DFT results

At the DFT-LDA level, Mn₃Pb (P6₃/mmc, no. 194) (under 2 GPa pressure) shows a computed energy gap of 0.00 eV.
According to DD-r2SCANH, WMo₂Se₆ (P-6m2, no. 187) ((0001) plane strained biaxially by +3%, remaining dimensions unchanged) has a computed energy gap of 1.13 eV.
According to HSE12s, AgC₂N₃ (Pnma, no. 62) (+2.4% (100) biaxial strain) has a computed energy gap of 5.00 eV.
According to MS0, NbPt₃S₃Se₅ (P3m1, no. 156) has a computed energy gap of 0.00 eV.
According to HSE, V7Cu (I4/mmm) has a computed energy gap of 0.00 eV.
According to PBEsol0, Pb₅Se₄Te (R3m, no. 160) has a computed energy gap of 1.74 eV.
At the HSE level, wurtzite-stannite Cu₂CdSiS₄ (+1.5% (010) biaxial strain) shows a computed energy gap of 2.25 eV. Experiment gives unstrained Cu2CdSiS4 (wurtz-stannite, Pmn21) a band gap of 2.45 eV (300 K, indirect).
At the PBEsol+DMFT level, TiO (F-43m, no. 216) shows a computed energy gap of 0.00 eV.
At the HSE level, ZrTe₂ (I-42d, no. 122) shows a computed energy gap of 1.30 eV.
At the GGA-PBEsol level, Cu₃AsS₄ (P-43m, no. 215) ((111) plane strained biaxially by +2%, remaining dimensions unchanged) shows a computed energy gap of 0.00 eV. As measured, unstrained Cu3AsS4 (Pmn21) has a band gap of 1.24 eV.
At the GGA-PBEsol level, CdTe (P6₄22, no. 181) (remark: doubtful: the gap is so narrow that the bands may be crossed or inverted) shows a computed energy gap of 0.09 eV. In experiments on CdTe (zincblende, F-43m), the band gap is 1.43 eV (298 K).
According to GGA-PBEsol, SnPb2Si13 (P-42m) (+2.4% biaxial strain in the (001) plane) has a computed energy gap of 0.00 eV.